Calculated properties

- lanthanum palladium germanide (LaPd2Ge2) (I4/mmm, tetragonal), under uniaxial strain of -4.5% in the [001] direction: r2SCAN calculated band gap 0.00 eV [measured: unstrained LaPd2Ge2 (I4/mmm): band gap 0 eV (a metal, no gap)]
- Tl6Sb5Bi (P-4m2, tetragonal), under uniaxial strain of -3% in the [100] direction: SevenNet-0 (machine-learned potential) mean atomic volume 39.4 Å3/atom
- Li8SnO6 (P63cm): PBE hole effective mass mh* harmonically averaged over directions 2.029 m_0
- WMoS2Se2, sheet, +3.2% uniaxial strain along a shortest lattice vector: Stillinger-Weber (force field) (remark: without LO-TO splitting) highest phonon wavenumber at q = 0 (without LO–TO splitting) 466 cm⁻¹